- ordered Al0.5Ga0.5As0.25P0.25Sb0.5 (#6): GGA-PBE longitudinal sound speed in the polycrystalline material 4.802 km/s, transverse elastic wave velocity in the polycrystal 2.760 km/s, θD^el 307.8 K
- zinc-blende CdTe: RPBE longitudinal sound speed in the polycrystalline material 3.022 km/s, transverse elastic wave velocity in the polycrystal 1.568 km/s, θD^el 155.5 K; vs experiment: longitudinal speed of sound 3.4 km/s (zincblende, 300 K), transverse speed of sound 1.7 km/s (zincblende, 300 K), Debye temperature 164 K (sphalerite, 0 K)
- Cd6 S5 Se1 (#157): GGA-PBEsol longitudinal sound speed in the polycrystalline material 4.047 km/s, transverse elastic wave velocity in the polycrystal 1.837 km/s, θD^el 210.2 K
- cubic perovskite SrNbO3 (Pm-3m): MACE-MPA-0 (machine-learned potential) longitudinal sound speed in the polycrystalline material 6.992 km/s, transverse elastic wave velocity in the polycrystal 3.680 km/s, θD^el 513.6 K
- Al1 As1 Ga1 In1 Sb2 (#6): PET-OMat-S+D3(BJ) (machine-learned potential) longitudinal sound speed in the polycrystalline material 4.123 km/s, transverse elastic wave velocity in the polycrystal 2.266 km/s, θD^el 245.5 K
- ordered Sn0.2Si0.1Ge0.7C (#5): MACE-MPA-0 (machine-learned potential) longitudinal sound speed in the polycrystalline material 7.341 km/s, transverse elastic wave velocity in the polycrystal 4.134 km/s, θD^el 584.6 K
- rock-salt NaCl (Fm-3m): SevenNet-l3i5 (machine-learned potential) longitudinal sound speed in the polycrystalline material 4.528 km/s, transverse elastic wave velocity in the polycrystal 2.562 km/s, θD^el 298.1 K; vs experiment: longitudinal speed of sound 4.55 km/s (halite), transverse speed of sound 2.63 km/s (halite, isotropic polycrystalline average), Debye temperature 281 K (rock salt)
- Ga2 S2 Te1 (#1): GGA-PBE longitudinal sound speed in the polycrystalline material 3.455 km/s, transverse elastic wave velocity in the polycrystal 2.000 km/s, θD^el 220.3 K
- A15 Ta3Au: r2SCAN meta-GGA longitudinal sound speed in the polycrystalline material 4.302 km/s, transverse elastic wave velocity in the polycrystal 2.130 km/s, θD^el 273.1 K
- Al2 Ga3 In1 P6 (#8): PET-MAD-S 1.6 (machine-learned potential) longitudinal sound speed in the polycrystalline material 6.032 km/s, transverse elastic wave velocity in the polycrystal 3.447 km/s, θD^el 410.9 K
- cubic BaZrO3 (Pm-3m): GGA-PBEsol longitudinal sound speed in the polycrystalline material 6.916 km/s, transverse elastic wave velocity in the polycrystal 4.035 km/s, θD^el 541.3 K; vs experiment: Debye temperature 544 K (from elastic constants, ultrasonic pulse echo)
- Al12 Nb1 (#204): PET-OMAD-S (machine-learned potential) longitudinal sound speed in the polycrystalline material 6.611 km/s, transverse elastic wave velocity in the polycrystal 3.317 km/s, θD^el 431.7 K
- In5AlAs4P2 (Pmm2): PET-OMat-S (machine-learned potential) longitudinal sound speed in the polycrystalline material 4.370 km/s, transverse elastic wave velocity in the polycrystal 2.450 km/s, θD^el 269.3 K
- rock-salt PbSe: MACE-MPA-0 (machine-learned potential) longitudinal sound speed in the polycrystalline material 3.047 km/s, transverse elastic wave velocity in the polycrystal 1.673 km/s, θD^el 178.3 K; vs experiment: longitudinal speed of sound 3220 m/s (NaCl type), transverse speed of sound 1750 m/s (300 K, ultrasonic pulse-echo), Debye temperature 138 K (cubic, single crystal)
- Te (#221): SevenNet-l3i5 (machine-learned potential) longitudinal sound speed in the polycrystalline material 2.937 km/s, transverse elastic wave velocity in the polycrystal 1.047 km/s, θD^el 110.8 K; vs experiment: Te (P3121): longitudinal speed of sound 2.61 km/s, Debye temperature 153.15 K; Te (P3221): transverse speed of sound 1.41 km/s (polycrystal, 98% dense, ultrasonic pulse-echo)
- CdHg3Se4 (P-43m): Stillinger-Weber (force field) longitudinal sound speed in the polycrystalline material 3.256 km/s, transverse elastic wave velocity in the polycrystal 1.683 km/s, θD^el 184.6 K
- cubic CsHgCl3: GGA-PBE (remark: doubtful) longitudinal sound speed in the polycrystalline material 2.968 km/s, transverse elastic wave velocity in the polycrystal 1.442 km/s, θD^el 152.7 K
- cubic BaSnO3 (Pm-3m): revPBE (remark: doubtful) longitudinal sound speed in the polycrystalline material 5.915 km/s, transverse elastic wave velocity in the polycrystal 3.601 km/s, θD^el 478.5 K; vs experiment: longitudinal speed of sound 6150 m/s (cubic, single crystal, 298 K), transverse speed of sound 3.814 km/s (polycrystal, 95% dense, ultrasonic pulse-echo), Debye temperature 522 K (polycrystal, 95% dense, from elastic constants, ultrasonic pulse-echo sound speeds)
- rock-salt SnAs (#225): PET-OMAD-S (machine-learned potential) longitudinal sound speed in the polycrystalline material 3.962 km/s, transverse elastic wave velocity in the polycrystal 2.062 km/s, θD^el 240.6 K; vs experiment: Debye temperature 235 K (calorimetric)
- Al1 N1 (#216): PET-OMat-S (machine-learned potential) longitudinal sound speed in the polycrystalline material 10.58 km/s, transverse elastic wave velocity in the polycrystal 6.268 km/s, θD^el 939.0 K; vs experiment: Al1 N1 (P63mc): longitudinal speed of sound 10.72 km/s (ceramic, hot pressed, 1% porosity), transverse speed of sound 6.4 km/s (from the single-crystal elastic constants); Al1 N1 (wurtzite, P63mc): Debye temperature 962 K (for T < 300 K)
- ordered Cd0.75Zn0.25Te0.75Se0.25 (#160): GGA-PBE longitudinal sound speed in the polycrystalline material 3.310 km/s, transverse elastic wave velocity in the polycrystal 1.677 km/s, θD^el 174.8 K
- As1 O6 Pb1 Sb1 (#149): GGA-PBEsol longitudinal sound speed in the polycrystalline material 5.170 km/s, transverse elastic wave velocity in the polycrystal 2.741 km/s, θD^el 380.8 K
- diamond-cubic Ge (Fd-3m): r2SCAN+rVV10 longitudinal sound speed in the polycrystalline material 5.305 km/s, transverse elastic wave velocity in the polycrystal 3.227 km/s, θD^el 374.6 K; vs experiment: longitudinal speed of sound 5400 m/s (low frequency), transverse speed of sound 3.2 km/s (cubic), Debye temperature 378 K (diamond)
- ordered LiGaSi0.25Ge0.75 (#215): GGA-PBEsol longitudinal sound speed in the polycrystalline material 5.019 km/s, transverse elastic wave velocity in the polycrystal 3.013 km/s, θD^el 382.4 K